DFT results

Ga substituting for Al in InAlSb2 (space group P-4m2) (under -2.25% of biaxial strain in the (001) plane, 1 in 8) was studied in HSE06@PBE, where its calculated max. energy gap near EF equals 1.216 eV and its calculated gap between the highest occupied and lowest unoccupied levels equals 1.216 eV. As measured, Si0.5Ge0.5 (alloy, amorphous) has an optical gap of 1.45 eV (film, hydrogenated a-Si,Ge:H, about 50 at.% Ge, glow discharge, Tauc plot). SiGe (space group Pmc21) was studied in LDA, where its calculated max. energy gap near EF equals 0.469 eV and its calculated gap between the highest occupied and lowest unoccupied levels equals 0.469 eV. Experimentally, MgZn2O3 (alloy, P63mc) has a band gap of 3.99 eV (film, optical transmission). Within r2SCAN, MgZn2O3 (space group P6_3mc, no. 186) is found to have a calculated max. energy gap near EF of 1.882 eV and a calculated gap between the highest occupied and lowest unoccupied levels of 1.882 eV. Within mBJ, ScInAl2O6 (space group R3, no. 146) is found to have a calculated max. energy gap near EF of 5.477 eV and a calculated gap between the highest occupied and lowest unoccupied levels of 5.477 eV. Within LDA, a neutral missing Ti atom (V_Ti) in tetragonal PbTiO3 (space group P4mm, no. 99) (calculated in a cell of 30 atoms) is found to have a calculated max. energy gap near EF of 1.170 eV and a calculated gap between the highest occupied and lowest unoccupied levels of 0.329 eV. Experiment gives undoped AlAs (zincblende, F-43m) a band gap of 2.15 eV (300 K, indirect). Within PBE, substitutional Zn on the Al site (Zn_Al) in B3 AlAs (with 3.7% zinc) is found to have a calculated max. energy gap near EF of 1.440 eV and a calculated gap between the highest occupied and lowest unoccupied levels of 0.000 eV. Within AM05, substitutional In on the Sn site (In_Sn) in ordered Sn0.5Ge0.5Te (space group Cm, no. 8) (1/9 substitution) (remark: doubtful: the cells may differ in a second way, such as a distortion that only some of them made, so their differences needn't come from the stated change) is found to have a calculated max. energy gap near EF of 0.213 eV. Substitutional Sn on the Sb site (Sn_Sb) in a sheet of InSbSe2Te (with 25% tin) was studied in r2SCAN, where its calculated max. energy gap near EF equals 0.239 eV and its calculated gap between the highest occupied and lowest unoccupied levels equals 0.000 eV.